Simulation summary

Calculations on Sc$_{4}$CSe$_{3}$ (#65) with BLYP yield a density of states N(E) averaged over approximately E$_{F}$ ± 0.4 eV of 0.424 states/eV per atom.
Calculations on a neutral Bi-on-Te antisite defect (site 1 of 2) in Y$_{4}$BiTe$_{3}$ (#139) (40 atoms/cell) with LDA (remark: doubtful: the average over energy may be far from the value at the Fermi level itself, and can even change the other way) yield a density of states N(E) averaged over approximately E$_{F}$ ± 0.4 eV of 0.527 states/eV per atom.
Calculations on a neutral Zr vacancy defect in ZrNbB$_{2}$ (#38) (28 atoms/cell) with r2SCAN+D3(BJ)-ATM yield a density of states N(E) averaged over approximately E$_{F}$ ± 0.4 eV of 0.418 states/eV per atom.
Calculations on Mo substituting for In in L12 Pt$_{3}$In (on 1 of 8 sublattice sites) with LDA yield a density of states N(E) averaged over approximately E$_{F}$ ± 0.4 eV of 0.611 states/eV per atom.
With PBEsol, we obtain for a neutral Hf-on-Cu antisite defect in HfRh$_{2}$Cu (#123) (32 atoms/cell) a density of states N(E) averaged over approximately E$_{F}$ ± 0.4 eV of 0.504 states/eV per atom.
Calculations on ZrAu3Al2 (P63/mmc) with PBEsol yield a density of states N(E) averaged over approximately E$_{F}$ ± 0.4 eV of 0.422 states/eV per atom.
Calculations on Fe substituting for Nb in 2H-niobium diselenide (on 1 of 8 sublattice sites) with r2SCAN+rVV10 (remark: doubtful: the cells may be in different spin or electronic states, so their differences needn't come from the stated change) yield a density of states N(E) averaged over approximately E$_{F}$ ± 0.4 eV of 0.326 states/eV per atom.
Calculations on Co$_{5}$Cu$_{2}$ (#156) with WC yield a density of states N(E) averaged over approximately E$_{F}$ ± 0.4 eV of 0.880 states/eV per atom, a spin polarization near the Fermi level of -47.11 % and a maximum local spin moment of 1.625 μB.
Calculations on Zr$_{6}$RuBi$_{2}$ (#157) with OFR2 yield a density of states N(E) averaged over approximately E$_{F}$ ± 0.4 eV of 0.919 states/eV per atom.
With PBEsol, we obtain for Ba$_{2}$VS$_{4}$ (#11) a density of states N(E) averaged over approximately E$_{F}$ ± 0.4 eV of 0.420 states/eV per atom, a spin polarization near the Fermi level of 87.15 % and a maximum local spin moment of 0.808 μB.
With OFR2, we obtain for a neutral Rh vacancy defect (12-fold site) in Rh$_{3}$PtGa$_{2}$ (#10) (24 atoms/cell) a density of states N(E) averaged over approximately E$_{F}$ ± 0.4 eV of 0.735 states/eV per atom.
Calculations on Ga substituting for Si (6-fold site) in Zr$_{2}$Ni$_{12}$Si$_{7}$ (#147) (on 1 of 14 sublattice sites) with r2SCAN-L (remark: doubtful: the average over energy may be far from the value at the Fermi level itself, and can even change the other way) yield a density of states N(E) averaged over approximately E$_{F}$ ± 0.4 eV of 0.534 states/eV per atom.
With LDA, we obtain for MgYAg$_{2}$ (#123) a density of states N(E) averaged over approximately E$_{F}$ ± 0.4 eV of 0.635 states/eV per atom.
Calculations on Ti$_{4}$GaGe$_{7}$ (#5) with WC yield a density of states N(E) averaged over approximately E$_{F}$ ± 0.4 eV of 0.296 states/eV per atom.
Calculations on a neutral Ir vacancy defect (site 1 of 2) in VMoIr$_{6}$ (#187) (24 atoms/cell) with PBEsol yield a density of states N(E) averaged over approximately E$_{F}$ ± 0.4 eV of 0.576 states/eV per atom.
With HSE06, we obtain for Cu substituting for Ag in ScPd$_{9}$Ag$_{2}$ (#123) (on 1 of 8 sublattice sites) a density of states N(E) averaged over approximately E$_{F}$ ± 0.4 eV of 0.605 states/eV per atom.
Calculations on NbWO$_{5}$ (#129) with WC yield a density of states N(E) averaged over approximately E$_{F}$ ± 0.4 eV of 0.278 states/eV per atom.
With PBEsol, we obtain for Ca$_{4}$RuO$_{6}$ (#167) (remark: doubtful) a density of states N(E) averaged over approximately E$_{F}$ ± 0.4 eV of 0.293 states/eV per atom.
In experiments on FeGe2 (I4/mcm), the ordered moment is 1.2 μB (for Fe). Calculations on iron digermanide (#140) with HSE06 yield a density of states N(E) averaged over approximately E$_{F}$ ± 0.4 eV of 0.224 states/eV per atom, a spin polarization near the Fermi level of 31.42 % and a maximum local spin moment of 2.548 μB.
With PBEsol, we obtain for WCrFeAl (#216) a density of states N(E) averaged over approximately E$_{F}$ ± 0.4 eV of 0.958 states/eV per atom, a spin polarization near the Fermi level of -42.08 % and a maximum local spin moment of 0.639 μB.
With r2SCAN, we obtain for Ga substituting for Al (2-fold site) in RhAl$_{3}$ (#136) (on 1 of 24 sublattice sites) a density of states N(E) averaged over approximately E$_{F}$ ± 0.4 eV of 0.201 states/eV per atom.
With PBEsol, we obtain for BaRhPt2Ga4 (R-3m) a density of states N(E) averaged over approximately E$_{F}$ ± 0.4 eV of 0.414 states/eV per atom.
Calculations on As substituting for Ru in L12 NbRu$_{3}$ (on 1 of 24 sublattice sites) with HSE06 yield a density of states N(E) averaged over approximately E$_{F}$ ± 0.4 eV of 0.757 states/eV per atom.
Calculations on a neutral Mo vacancy in NbW6Mo (P4/mmm) (32-atom cell) with r2SCAN yield a density of states N(E) averaged over approximately E$_{F}$ ± 0.4 eV of 0.483 states/eV per atom.